PBE0@PBE run on ZrPtGe (F4̄3m), (111) biaxial strain, ε = -2% finished: calculated smallest direct gap = 2.961 eV
rigid-ion Morse (force field) run on SnSi₃O₈ (Immm) finished: volume = 9.3 Å³ per atom
revTPSS run on B19 MoIr (Pmma) (remark: doubtful: the average over energy may be far from the value at the Fermi level itself, and can even change the other way) finished: density of states within about 0.2 eV of the Fermi level = 0.666 states/eV per atom
DFT-PBEsol run on antifluorite Na₂S (Fm3̄m) finished: volume = 22.9 Å³ per atom [experiment: volume = 23.39 Å³/atom (diffraction)]
DFT-PBEsol run on La2O2Se (P-3m1) finished: hole mass (harmonic mean over directions) = 0.952 m_e
DFT-PBEsol run on SnSiO4 (I-4), -3.6% uniaxial strain along [001] finished: volume = 17.7 Å³ per atom
PET-OMAD-S (machine-learned potential) run on HfSnSe₄ (I4̄) finished: elastic constant C44 = 12.01 GPa, Poisson's ratio (Hill average) = 0.259, longitudinal speed of sound in a polycrystal = 2.000 km/s, transverse speed of sound in a polycrystal = 1.141 km/s, elastic Debye temperature = 120.8 K
PET-OMat-S (machine-learned potential) run on W2VN3 (P-6m2) finished: lowest optical phonon at the zone centre (negative if imaginary) = 86.99 cm⁻¹
DFT-PBEsol run on HfSiSe (P4/nmm) finished: shear modulus (Hill average) = 84.95 GPa, Young's modulus (Hill average) = 207.3 GPa, elastic constant C11 = 243.2 GPa, elastic constant C12 = 78.32 GPa, elastic constant C13 = 86.68 GPa, elastic constant C33 = 148.4 GPa
DFT-PBE run on MgCNi₃ (Pm3̄m), under an applied pressure of 6 GPa finished: density of states within about 0.2 eV of the Fermi level = 0.881 states/eV per atom
DFT-PBEsol run on ScGaAl₂N₄ (R3m) (remark: without LO-TO splitting) finished: highest zone-center phonon frequency = 750 cm⁻¹
DFT-r2SCAN run on NaNSiO (R3m) (remark: doubtful: the gap is so narrow that the bands may be inverted) finished: mean electron effective mass = 0.18 electron masses
PET-MAD-S 1.6 (machine-learned potential) run on tetragonal PbTiO3 (P4mm), at 8 GPa finished: volume = 11.8 Å³ per atom [experiment: PbTiO3 (P4mm) at ambient pressure: volume = 12.68 Å³/atom (298 K, diffraction)]
DFT-PBE run on zinc-blende AlP, biaxially strained by +2% in the (001) plane, cell otherwise fixed finished: calculated band gap = 1.58 eV [experiment: unstrained AlP (F-43m): band gap = 2.45 eV (300 K)]
MACE-MPA-0 (machine-learned potential) run on ScGaAlN3 (P3m1) finished: formation energy = -1.04 eV per atom
LAK run on AlTiCN (P3m1), same cell size and shape as AlWCN finished: calculated smallest direct gap = 1.361 eV
DFT-PBEsol run on NaAlSi (F4̄3m) (remark: without LO-TO splitting) finished: highest zone-center phonon frequency = 334 cm⁻¹
DFT-r2SCAN run on Mg2Si (Fm-3m), -1.5% uniaxial strain along [110] finished: energy relative to the unstrained cell = 1.821 meV/atom, uniaxial stress, positive in tension = -1.854 GPa
DFT-PBE run on YSi₂ (I4/mmm) finished: density of states within about 0.2 eV of the Fermi level = 0.366 states/eV per atom, mean Fermi velocity = 7.535 10⁵ m/s
PET-MAD-S 1.6 (machine-learned potential) run on TaSiGe₂ (R3̄m) (remark: doubtful: it relaxed to a cell whose proportions differ from the given one's by over 8%) finished: elastic constant C11 = 123.3 GPa, elastic constant C12 = 127.2 GPa, elastic constant C13 = 105.7 GPa, elastic constant C33 = 238.3 GPa, elastic constant C44 = 77.32 GPa
DFT-PBEsol run on SrAl2 (Fd-3m), on the lattice of SrRh2 finished: density of states within about 0.2 eV of the Fermi level = 0.460 states/eV per atom, Drude plasma energy (mean over directions) = 5.180 eV, resistivity times mean free path, ρλ (mean over directions) = 12.39 10⁻¹⁶ Ω m²
DFT-PBEsol run on TiP-type ZrAs (P6₃/mmc) finished: resistivity from phonons at 300 K (in the basal plane) = 27.06 μΩ cm, resistivity from phonons at 300 K (along c) = 40.20 μΩ cm, electron-phonon coupling constant λ = 0.206, electrons' mean free path at 300 K = 9.743 nm [experiment: resistivity = 393 μΩ cm (powder, 300 K, four-lead)]
DFT-HSE06 run on GeO₂ (I4₁/amd) finished: calculated smallest direct gap = 4.892 eV [experiment: GeO2 (rutile, P42/mnm): band gap = 4.68 eV (10 K, optical absorption)]
RPBE run on Ti₂NbAl₅ (P4/mmm) finished: volume = 16.5 Å³ per atom